Cu2Hg2Ga2TeS5 in P1 by DFT-HSE06 → computed band gap 0.52 eV
HfPtGe in Pnma by DFT-HSE06 → computed band gap 0.00 eV
ScInN2 in R-3m, -0.75% biaxial strain in the (0001) plane by TASK → computed band gap 1.85 eV
TlGa3Al2P6 (thallium gallium aluminum phosphide) in P3m1 by DFT-HSE06 → computed band gap 1.30 eV
Ti4InAlC2 (titanium indium aluminum carbide) in P-6m2 by DFT-HSE06 → computed band gap 0.00 eV
Pt2In2Sn intermetallic in P-3m1 by rSCAN → computed band gap 0.00 eV
SnHfS4 (tin hafnium sulfide) in R3m by r²SCAN+D3(BJ) → computed band gap 0.70 eV
AgScSnO4 (silver scandium tin oxide) in I-4 by SCAN → computed band gap 1.74 eV
chalcopyrite magnesium silicon phosphide in I-42d, +2% uniaxial strain along [110] by DFT-HSE06 → computed band gap 1.89 eV; vs lab value: unstrained MgSiP2 (chalcopyrite, I-42d): band gap = 2.03 eV
Zn4SSe2Te in I-42m by DFT-HSE06 → computed band gap 2.41 eV
Zn2AlBiO6 in R3, -3% biaxial strain in the (11-20) plane, other dimensions held by MVS → computed band gap 1.96 eV
MoAl3 in P4/mmm by DFT-HSE06 → computed band gap 0.00 eV; vs lab value: MoAl3 (phase not stated): band gap = 0 eV (metallic, no gap)
Ir3CuAl4 intermetallic in P4/mmm by MS-B86bl → computed band gap 0.00 eV
MgZnPt2O6 (magnesium zinc platinum oxide) in R3 by r²SCAN+D3(BJ) → computed band gap 1.47 eV
La2OS2 in P4/nmm by HSE06+D3(BJ) → computed band gap 0.81 eV
HfSnSe4 (hafnium tin selenide) in P-1 by HSE06+D3(BJ) → computed band gap 0.00 eV
PbSnO3 in C2/m by DFT-r2SCAN → computed band gap 2.48 eV; vs lab value: PbSnO3 (Fd-3m): band gap = 2.8 eV (powder, UV-vis diffuse reflectance)
BaLa2Ir intermetallic in R3m by optB88-vdW+SOC → computed band gap 0.00 eV
Ti2In intermetallic in Cmcm, -2.25% biaxial strain in the (001) plane, other dimensions held by r²SCAN+SOC → computed band gap 0.00 eV
rhombohedral LaCuO3, -1.5% biaxial strain in the (10-10) plane, other dimensions held by DFT (LDA) → computed band gap 0.00 eV
ScTa3Ag4 in I4mm by DFT-HSE06 → computed band gap 0.00 eV
Ga4Al2As3P3 in P3m1 by DFT-r2SCAN → computed band gap 1.44 eV
NbGa intermetallic in Cmcm by DFT-HSE06 → computed band gap 0.00 eV
Hg3Ga3Te2SeI3 in P31m by optB88-vdW → computed band gap 0.51 eV